Simulation summary

InAl5As3P3 [P1], +3.6% uniaxial strain along [100], other dimensions held by PBE0@PBE -> calculated bandgap energy 2.70 eV
β-Sn3N4 [P6_3/m], -1% biaxial strain in the (0001) plane by HSEsol -> calculated bandgap energy 1.40 eV; vs expt.: unstrained Sn3N4 (Fd-3m): band gap = 1.6 eV (powder, soft X-ray absorption and emission spectroscopy)
BaAgBi [P63/mmc], at 1.5 GPa by DFT-LDA -> calculated bandgap energy 0.00 eV
Sn3SSe2 [Cmmm] by GGA-PBEsol -> calculated bandgap energy 0.00 eV
ZnCd6S7 [I-4m2] by WC -> calculated bandgap energy 1.07 eV
Ga2Al2GeO8 [C2/m] by HSE06@PBE -> calculated bandgap energy 5.04 eV
AlGaIn2O6 [R3] by RPBE -> calculated bandgap energy 2.30 eV
GeSi4C5 [P3m1] by HSE06@PBE -> calculated bandgap energy 2.48 eV
10H-ZnS by GGA-PBE -> calculated bandgap energy 2.03 eV; vs expt.: ZnS (phase not stated): band gap = 3.6 eV (bulk)
cubic perovskite MnRbF3 by HSE06 hybrid DFT -> calculated bandgap energy 5.51 eV
In2AsF [P4/nmm] by PBE+D3 -> calculated bandgap energy 0.00 eV
GaInSSe [P-6m2], -3% uniaxial strain along [1-100], other dimensions held by HSE06@PBE -> calculated bandgap energy 1.54 eV
Ni5Pt4Fe3 [Pmmm], +2.4% uniaxial strain along [001], other dimensions held by GGA-PBEsol -> calculated bandgap energy 0.00 eV
GeSi9 [Cm], +2% uniaxial strain along [010] by GGA-PBE -> calculated bandgap energy 0.36 eV
SnSiS2Se2, sheet, +1.2% biaxial strain in its plane by SCAN -> calculated bandgap energy 0.47 eV
Hf2SrCaO6 [Pmm2], on the lattice of CaSrTi2O6 by GGA-PBE -> calculated bandgap energy 4.22 eV